AlInN2 (space group P3m1) (-0.8% (0001) biaxial strain) was studied in DFT-PBEsol (remark: without LO-TO splitting), where its top optical phonon equals 715 cm⁻¹. Within DFT-PBE, Mn3NRh (space group Pm-3m) (+2.4% (001) biaxial strain) (remark: doubtful) is found to have a density of states within about 0.2 eV of the Fermi level of 1.364 states/eV per atom. Within PBE+D3(BJ), 3R-MoS2 (space group R3m) (+1.5% (0001) biaxial strain, out-of-plane dimension fixed) is found to have a lowest optical phonon at the zone centre (negative if imaginary) of 281.2 cm⁻¹. Within PET-OMAD-S (machine-learned potential), PdTe2 (space group Pa-3) is found to have a lowest optical phonon at the zone centre (negative if imaginary) of 51.10 cm⁻¹. CdZn4Se3Te2 (space group R3m) was studied in DFT-PBEsol, where its computed band gap equals 0.00 eV. Within DFT-PBE, MnRuPt3Ni3 (space group P4mm) (+1% biaxial strain in the (001) plane) is found to have a strain normal to the (001) plane of -1.224 %. chalcopyrite CuInSe2 (space group I-42d) was studied in hybrid DFT (HSE06), where its computed band gap equals 0.65 eV. As measured, CuInSe2 (I-42d) has a band gap of 1.04 eV (298 K). Al2GaLuO6 (space group R3) was studied in SCAN (remark: doubtful), where its hole mass (harmonic mean over directions) equals 2.180 m_e. Within DFT-PBE, double perovskite LiBa2ReO6 (space group Fm-3m) is found to have an energy of formation of -2.42 eV per atom. Within PW91, RuCoAl2 (space group I4/mmm) (+1% uniaxial strain along [100]) is found to have an energy relative to the unstrained cell of 1.115 meV/atom and a uniaxial stress, positive in tension of 2.770 GPa. Within PET-OMAD-S (machine-learned potential), HfSe4Zr (space group P21/c) is found to have an energy relative to the P-4m2 structure of -154.6 meV/atom. Within DFT-PBE, rock-salt EuS is found to have a volume of 24.8 Å³ per atom. Experimentally, it has a volume of 26.58 Å³/atom (diffraction).